DFT results

We ran LAK on HfTi₂N₃ (space group #139) and found that its heat of formation is -1.8 eV/atom.
When Fe₇Co (space group #229) is calculated with DFT (PBE), the density of electronic states g(E) within roughly 0.2 eV on either side of the Fermi level is 0.764 states/eV per atom, the degree of spin polarisation around E_F is 31.98 % and the maximum site-projected spin moment is 2.469 μ_B.
When a two-dimensional structure of tin disulfide (SnS₂) (ε_biax = +3% in plane) is calculated with DFT-LDA, the VBM depth below vacuum is 7.1 eV.
We ran DFT (PBEsol) on Y₂Sc₂InN₅ (space group #160) ((0001) plane strained biaxially by +0.5%) and found that its hole effective mass (harmonic mean over directions) is 0.601 m₀, its strain energy E_s is 0.842 meV per atom and its mean in-plane stress σ_∥ (positive = tensile) is 2.055 GPa.
When chromium niobate (CrNbO₄) (space group #63) is calculated with SCAN (remark: not the ground state; doubtful: it includes the strain energy of another functional's geometry), the heat of formation is -2.7 eV/atom.
We ran DFT (PBEsol) on In5AlSb6 (space group P3m1) (on the lattice of Ga5AlSb6) (remark: without LO-TO splitting) and found that its highest-frequency Γ mode without LO–TO splitting is 356 cm⁻¹.
We ran DFT (PBEsol) on monoclinic gallium oxide (remark: without LO-TO splitting) and found that its highest-frequency Γ mode without LO–TO splitting is 733 cm⁻¹. When it is measured, the highest zone-centre phonon is 766.9 cm⁻¹ (monoclinic beta, single crystal, 293 K, polarized micro-Raman).
When InB₂N₃ (space group #12) is calculated with SCAN (remark: doubtful: it includes the strain energy of another functional's geometry), the heat of formation is -0.5 eV/atom.
We ran DFT (PBE) on LuCr2Fe2Ge2 (space group Pnnm) and found that its maximum site-projected spin moment is 0.960 μ_B.
When MoP (space group P-6m2) (+1.12% shear strain between [1-100] and [11-20]) is calculated with CHGNet 0.3.0 (machine-learned potential), the lowest q = 0 optical phonon frequency ν_opt (minus sign if imaginary) is 253.0 cm⁻¹.
When Al₂Se₂Te (space group #160) is calculated with DFT-LDA, the density of electronic states g(E) within roughly 0.2 eV on either side of the Fermi level is 0.209 states/eV per atom.
When a two-dimensional structure of Zr₂VWSe₈ is calculated with r2SCAN meta-GGA (remark: not the ground state), the density of electronic states g(E) within roughly 0.2 eV on either side of the Fermi level is 0.461 states/eV per atom and the degree of spin polarisation around E_F is 40.92 %.